Computed values

[r2SCAN+rVV10] demicheleite-(I) (BiSI), -1.5% axial strain in the [100] direction: atomic volume = 30.7 Å³/atom; vs measured: unstrained BiSI (Pnma): volume = 29.62 Å³/atom (diffraction)
[r2SCAN] ordered Ta0.2Nb0.8N in Amm2: d_max from N to its first coordination shell = 2.250 Å
[r2SCAN] rhombohedral perovskite BiAlO3 (remark: doubtful: it includes the strain energy of another functional's geometry): ΔE_f = -2.31 eV per atom
[PW91] GeBi2Te4, 2D form: computed energy band gap = 1.01 eV
[PBEsol] MgNi4S6 in R-3: atomic volume = 14.2 Å³/atom
[MACE-MPA-0 (machine-learned potential)] ZrNbCN in P4mm, +3% axial strain in the [001] direction: strain energy = 12.12 meV atom⁻¹, uniaxial normal stress (compression negative) = 9.994 GPa
[HSE06@PBE] KNbO3 in P4mm: computed lowest direct bandgap = 4.318 eV
[r2SCAN] Ag6TiCr2F18 in P-3m1: maximum local spin moment = 2.720 μB
[rev-vdW-DF2] δ-GaSe in P6_3mc, +0.5% axial strain in the [11-20] direction: atomic volume = 25.0 Å³/atom; vs measured: unstrained GaSe (P63mc): volume = 24.41 Å³/atom (diffraction)
[PET-OMAD-S+D3(BJ) (machine-learned potential)] BaMg2Bi2 in P-3m1, ε_biax = +3% in the (0001) plane, all other strains zero: frequency of the lowest Γ-point optical mode (negative values denote imaginary frequencies) = 49.77 1/cm
[optB88-vdW] CuBiNF in P3m1: average electron effective mass = 0.75 m_e
[PBEsol] CoCu in P-6m2, -1% axial strain in the [11-20] direction: atomic volume = 10.9 Å³/atom